compound & space group & system & lab value & method & remark & volume [Å³ per atom] \\
\hline
AuCa2Co3 & R-3m, no. 166 & - & - & HSE06 & doubtful & 18.6 \\
elemental sulfur & P3221, no. 154 & at 1 GPa & S (Fddd) at ambient pressure: volume 25.52 Å³/atom (diffraction) & rev-vdW-DF2 & - & 22.0 \\
BaGaO3 & Pm-3m, no. 221 & - & - & MACE-MPA-0 (machine-learned potential) & - & 13.3 \\
CdHfIn2O6 & P-6m2, no. 187 & - & - & LDA & - & 13.2 \\